formula	symmetry	case	theory	result	measured
Zn4SnGeSi2N8	P1	-	PW91	formation energy -0.4 eV per atom	-
WMoSe4	Pmmn	-	HSE06@PBE	theoretical smallest direct gap 1.556 eV	WMoSe4 (alloy, P63/mmc): smallest direct gap 1.56 eV (optical absorption at room temperature)
Hf3TiN4	Pm-3m	-	LAK	density of states within about 0.4 eV of the Fermi level 0.368 states/eV per atom	-
HfSSe	-	Vac_Se (q = 0) center in a sheet, 36 atoms/cell	PBE	height between the outermost atoms 3.240 Å; mean outward shift of the defect site's first shell of neighbours 0.376 Å; largest shift of a host atom 0.377 Å	-